DFT results

Experimentally, bulk Sn3N4 (γ, spinel, Fd-3m) has a band gap of 1.55 eV. DFT (PBE) gives a (0001)-oriented beta-Sn3N4 surface [No. 176] (slab thickness = 6.9 Å) a calculated smallest direct gap of 0.268 eV.
r2SCAN meta-GGA gives a (111) film of CaF2 (about 9 Å thick, with Cl for the outermost F) a calculated smallest direct gap of 6.104 eV.
PBEsol+D3(BJ) gives a (010)-oriented orthorhombic Ga3As2Sb surface [No. 44] (slab thickness = 18.5 Å) a calculated smallest direct gap of 0.559 eV.
In the lab, bulk TeO2 (alpha-TeO2 (paratellurite), P41212) shows a smallest direct gap of 3.79 eV (powder, diffuse reflectance spectroscopy). PBE+D3 predicts that a (001)-oriented α-TeO2 surface (slab thickness = 7.4 Å) has a calculated smallest direct gap of 3.466 eV.
In experiments on CaSe (Fm-3m), the smallest direct gap is 4.9 eV (NaCl type, single crystal, 2 K, direct gap at X point). HSE06@PBE predicts that rock-salt CaSe [Fm-3m] has a calculated smallest direct gap of 4.181 eV.
In the lab, bulk CsI (Pm-3m) shows an optical gap of 5.88 eV (9 K, three-photon spectroscopy). DFT-LDA gives a (110)-oriented B2 CsI surface (slab thickness = 6.4 Å) a calculated smallest direct gap of 3.422 eV.
HSE06@PBE predicts that a (11-20)-oriented trigonal InAl2P2As surface [No. 156] (slab thickness = 4.0 Å) has a calculated smallest direct gap of 2.830 eV.
r2SCAN meta-GGA predicts that a (010)-oriented monoclinic In2GaAlAs4 surface [No. 8] (slab thickness = 4.2 Å) has a calculated smallest direct gap of 2.139 eV.
Measurements on SnSe (orthorhombic (GeS-type, Pnma)) find a smallest direct gap of 1.07 eV (single crystal, 20 K, photoreflectance). HSE06 hybrid DFT gives rock-salt SnSe [Fm-3m] (remark: doubtful: the k-points may have missed a band edge, or a crossing of bands) a calculated smallest direct gap of 0.216 eV.
HSE06 hybrid DFT gives a (11-20)-oriented trigonal Al2NP surface [No. 156] (slab thickness = 7.0 Å) a calculated smallest direct gap of 2.397 eV.
When bulk BiSbSe2Te (alloy, R-3m) is measured, the band gap is 0.16 eV (300 K, onset of infrared transmittance). r2SCAN+rVV10 predicts that a sheet of BiSbSe2Te [R3m] (2 layers) has a calculated smallest direct gap of 0.908 eV.
As measured, bulk YNbO4 (C2/c) has an optical gap of 4.4 eV (luminescence excitation spectrum). PBE0@PBE gives a (001)-oriented monoclinic YNbO4 surface [No. 13] (slab thickness = 7.9 Å) a calculated smallest direct gap of 6.437 eV.